DFT results

hybrid DFT (HSE06) predicts that rhombohedral Bi2Te3 (R-3m) (on the r2SCAN+rVV10 structure) has a computed band gap Eg of 0.9 eV. When Bi2Te3 (R-3m) is measured, the band gap is 0.13 eV (rhombohedral tetradymite, earlier experiments).

DFT (PBEsol) predicts that L21 Ni₂MnSn has a cell volume per atom of 13 Å^3/atom. In experiments on it, the volume is 13.85 Å³/atom (diffraction).

RPBE predicts that AsSeI (P21/c) (remark: it relaxed far from the starting structure) has a cell length a of 11.800 Å, a b of 5.184 Å, a unit-cell edge length c of 16.181 Å and an angle β between lattice vectors a and c of 136.52 deg.

DFT (PBE) gives rutile NiF2 (P42/mnm) a μ_spin(Ni) of 1.61 μB. As measured, it has an ordered moment of 2 μB (tetragonal, for Ni, 23 K).

optB86b-vdW gives AuCu3-type YPd₃ a formation energy of -0.9 eV per atom. In the lab, it shows a formation enthalpy of -316 kJ/mol (give or take 0.067, by direct synthesis calorimetry).

r2SCANh predicts that orthorhombic HoFeO₃ (remark: 4f moments left out) has a μ_spin(Fe) of 3.93 μB. As measured, it has an ordered moment of 4.6 μB (for Fe, neutron diffraction).

G0W0 from r2SCAN, plus r2SCAN's shift by spin-orbit coupling predicts that cubic CsSnCl₃ (lattice parameters and atomic positions from r2SCAN+rVV10) has a computed band gap Eg of 1.5 eV. Experimentally, it has a band gap of 2.83 eV (cubic perovskite, powder, 300 K, UV-visible diffuse reflectance).

HSE06, corrected for spin-orbit coupling predicts that Ga₄SnS₇ (Pc, #7) has a computed band gap Eg of 3.2 eV. In experiments on Ga4SnS7 (Pc), the band gap is 3.1 eV (monoclinic).